DFT results

Crystal; Space group; Case; Method; Result; expt.
Co₂Ta; Fd-3m; spin-paired calculation; r²SCAN; bulk modulus 273 GPa; -
NaSbS₂; Cc; -; rev-vdW-DF2; volume per atom 24 Å3/atom; NaSbS2 (P-1): volume 23.95 Å³/atom (diffraction)
HgCr2Se3S; Imm2; -; r2SCAN fit to orders; "spin-wave bandwidth from exchange constants fitted to magnetic orderings 89 meV; Curie–Weiss temperature ΘCW from exchange parameters fitted to magnetic orderings 307 K; spin stiffness D (fit to magnetic orderings) 94 meV Å²"; -
ZrNi4Si2; P42/mnm; no spin; r²SCAN; "G 92 GPa; Young's modulus (Y) 238 GPa"; -